We ran PBEsol on a sheet of GeSe (+1.5% biaxial strain in its plane) and found that its calculated smallest direct gap is 1.048 eV.
We ran PBE0@PBE on SnSi₃O₈ [C2/m, No. 12] and found that its calculated smallest direct gap is 6.387 eV.
We ran PBE+D3(BJ) on La₃Cs₃Si₂I₄ [Cc, No. 9] and found that its calculated smallest direct gap is 0.571 eV.
We ran PBE on gallium aluminum selenide (GaAlSe₃) [C2/m, No. 12] (at 2 gigapascals) and found that its calculated smallest direct gap is 0.300 eV.
We ran PBEsol on Cd3SiO5 [P4/nmm] (+1% biaxial strain in the (001) plane, other dimensions held) and found that its calculated smallest direct gap is 0.909 eV.
When a sheet of lead bromide (PbBr₂) is calculated with r²SCAN, the calculated smallest direct gap is 3.594 eV.
We ran HSE06@PBE on B1 RbI (at 1.5 gigapascals) and found that its calculated smallest direct gap is 4.971 eV. Measurements on RbI (rocksalt, Fm-3m) at ambient pressure find a band gap of 6.1 eV.
When Ga₂PAs [P4̄m2, No. 115] (+1.5% shear deformation between [110] and [001]) is calculated with PBE0@PBE, the calculated smallest direct gap is 2.237 eV. Measurements on GaP0.5As0.5 (alloy, F-43m) find a smallest direct gap of 2.04 eV (polycrystal, 1e+17 carriers per cm³, 300 K, electroreflectance).
When scandium gallium oxide (Sc₃GaO₆) [R3, No. 146] is calculated with PBE0, the calculated smallest direct gap is 6.947 eV.
We ran HSE06@PBE on indium gallium aluminum nitride (InGaAlN₃) [Cm, No. 8] ((010) in-plane biaxial strain of -2.4%) and found that its calculated smallest direct gap is 2.571 eV.
When zirconium tin platinum selenide (ZrSn₂PtSe₈) [C2/m, No. 12] is calculated with HSE06, the calculated smallest direct gap is 0.729 eV.
When barium strontium titanium oxide (BaSrTi₂O₆) [Cm, No. 8] is calculated with GW (G₀W₀@PBE), the calculated smallest direct gap is 4.233 eV. Experimentally, BaSrTi2O6 (alloy, Pm-3m) has a smallest direct gap of 3.96 eV (film, optical transmittance).
We ran PBE on cubic SnBaO₃ [Pm3̄m, No. 221] and found that its calculated smallest direct gap is 1.375 eV. Experiment gives it a smallest direct gap of 3.1 eV (cubic perovskite, single crystal, optical transmission).
When YScSi2O7 [C2] (+3% biaxial strain in the (010) plane, other dimensions held) is calculated with GW (G₀W₀@PBEsol), the calculated smallest direct gap is 7.295 eV.
When cadmium tin oxide (CdSnO₃) [C2/m, No. 12] is calculated with HSE06@PBE, the calculated smallest direct gap is 2.111 eV. As measured, CdSnO3 (Pnma) has a band gap of 3.0 eV (powder).
We ran HSE06@PBE on lutetium aluminum oxide (LuAlO₃) [P6₃/mmc, No. 194] ((101̄0) in-plane biaxial strain of -1.5%) and found that its calculated smallest direct gap is 5.945 eV.
We ran PBEsol on a sheet of In3GaSe3S (+1.5% biaxial strain in its plane) and found that its calculated smallest direct gap is 1.530 eV.
When yttrium scandium gallium nitride (YScGaN₃) [Imm2, No. 44] is calculated with BLYP, the calculated smallest direct gap is 1.420 eV.
We ran GW (G₀W₀@PBE) on epsilon-InSe [P-6m2] and found that its calculated smallest direct gap is 0.879 eV. As measured, InSe (P-6m2) has a band gap of 1.31 eV (4 K, near-band-edge photoluminescence peak).
We ran GW (G₀W₀@PBE) on magnesium zinc oxide (Mg₃ZnO₄) [Pm3̄m, No. 221] (+1% uniaxial strain parallel to [110]) and found that its calculated smallest direct gap is 5.045 eV.
We ran HSE06@PBE on Ge2SnN4 [Pm] and found that its calculated smallest direct gap is 2.378 eV.
We ran PBE on Ge₁₃Si₃ [Cm, No. 8] (-0.5% uniaxial strain parallel to [010]) (remark: doubtful: the gap is so narrow that the bands may be crossed or inverted) and found that its calculated smallest direct gap is 0.141 eV.
We ran HSE06 on Ga3Al3P5As [P3m1] (on the lattice of In3Al3P5As) and found that its calculated smallest direct gap is 1.640 eV.
When InGa2P3 [Imm2] is calculated with HSE06@PBE, the calculated smallest direct gap is 1.798 eV.